Simulation summary

## Mo₂S₈TaW (Pmm2), -1.6% uniaxial strain along [001]
PBE+D3(BJ) results
volume: 17 Å³/atom

## Mg3FeTe4 (P-4m2)
PET-OMat-S (machine-learned potential) results
volume: 33 Å³/atom

## Ge₄SSeTe₂ (Pm), -2% biaxial strain in the (001) plane
rev-vdW-DF2 results
volume: 25 Å³/atom

## SSeZn₂ (P4̄m2), -0.75% biaxial strain in the (110) plane
PET-OMat-S (machine-learned potential) results
volume: 22 Å³/atom

## WMoSSe3 (P3m1)
GFN1-xTB (tight binding) results
volume: 19 Å³/atom

## titanium(IV) oxide (TiO₂) (Fd3̄m)
PBEsol results
volume: 24 Å³/atom
lab value: TiO2 (P42/mnm): volume 10.40 Å³/atom (diffraction)

## TiRu3Al6 (Amm2), +2% biaxial strain in the (010) plane
PBEsol results
volume: 14 Å³/atom

## Hf₂N₅Ti₃ (I4/mmm), +3.6% uniaxial strain along [001]
PBE results
volume: 11 Å³/atom